First-principles data

Ag1 As2 In3 S2 (space group P4̄m2, #115) / r2SCAN+rVV10 / rate of change of the top mode's frequency with pressure: 5.9 cm-1/GPa / mode Grüneisen parameter of the highest-frequency phonon: 1.23 / minimum mode Grüneisen parameter for frequencies at or above 50 cm-1: -1.4 / bulk modulus: 61 GPa
As4 Rh6 Yb1 (space group P6̄m2, #187) / DFT-r2SCAN / rate of change of the top mode's frequency with pressure: 3.0 cm-1/GPa / mode Grüneisen parameter of the highest-frequency phonon: 2.10 / minimum mode Grüneisen parameter for frequencies at or above 50 cm-1: 1.3 / bulk modulus: 190 GPa
2H-barium manganite (space group P6₃/mmc, #194) / r2SCAN+U / rate of change of the top mode's frequency with pressure: 3.7 cm-1/GPa / mode Grüneisen parameter of the highest-frequency phonon: 0.51 / minimum mode Grüneisen parameter for frequencies at or above 50 cm-1: 0.18 / bulk modulus: 92 GPa
Al1 Mn1 Si1 (space group Pnma, #62) / DFT-r2SCAN / rate of change of the top mode's frequency with pressure: 3.8 cm-1/GPa / mode Grüneisen parameter of the highest-frequency phonon: 1.38 / minimum mode Grüneisen parameter for frequencies at or above 50 cm-1: 1.1 / bulk modulus: 191 GPa
Sr₂MnGe₂O₇ melilite / r2SCAN+U / rate of change of the top mode's frequency with pressure: 9.0 cm-1/GPa / mode Grüneisen parameter of the highest-frequency phonon: 0.84 / minimum mode Grüneisen parameter for frequencies at or above 50 cm-1: 0.0 / bulk modulus: 80 GPa
HfV2Ga4 (space group I4/mmm) / DFT-r2SCAN / rate of change of the top mode's frequency with pressure: 4.1 cm-1/GPa / mode Grüneisen parameter of the highest-frequency phonon: 1.71 / minimum mode Grüneisen parameter for frequencies at or above 50 cm-1: 1.3 / bulk modulus: 128 GPa
Zr5AgSn3 (space group P63/mcm) / DFT-r2SCAN / rate of change of the top mode's frequency with pressure: 3.3 cm-1/GPa / mode Grüneisen parameter of the highest-frequency phonon: 1.59 / minimum mode Grüneisen parameter for frequencies at or above 50 cm-1: 0.3 / bulk modulus: 115 GPa
Mn5 O13 Sr5 (space group P4/m, #83) / r2SCAN+U / rate of change of the top mode's frequency with pressure: 8.6 cm-1/GPa / mode Grüneisen parameter of the highest-frequency phonon: 1.68 / minimum mode Grüneisen parameter for frequencies at or above 50 cm-1: 0.76 / bulk modulus: 132 GPa
calcium metavanadate (space group C2/c, #15) / DFT-r2SCAN / rate of change of the top mode's frequency with pressure: 5.3 cm-1/GPa / mode Grüneisen parameter of the highest-frequency phonon: 0.20 / minimum mode Grüneisen parameter for frequencies at or above 50 cm-1: -3.3 / bulk modulus: 37 GPa; vs observed: CaV2O6 (C2/m): bulk modulus 49.1 GPa (powder, high-pressure synchrotron X-ray diffraction)
Cu2 P2 Zr1 (space group P3̄m1, #164) / DFT-r2SCAN / rate of change of the top mode's frequency with pressure: 3.9 cm-1/GPa / mode Grüneisen parameter of the highest-frequency phonon: 1.54 / minimum mode Grüneisen parameter for frequencies at or above 50 cm-1: 1.54 / bulk modulus: 138 GPa
orthorhombic copper germanium selenide / DFT-r2SCAN / rate of change of the top mode's frequency with pressure: 5.6 cm-1/GPa / mode Grüneisen parameter of the highest-frequency phonon: 1.41 / minimum mode Grüneisen parameter for frequencies at or above 50 cm-1: -1.8 / bulk modulus: 68 GPa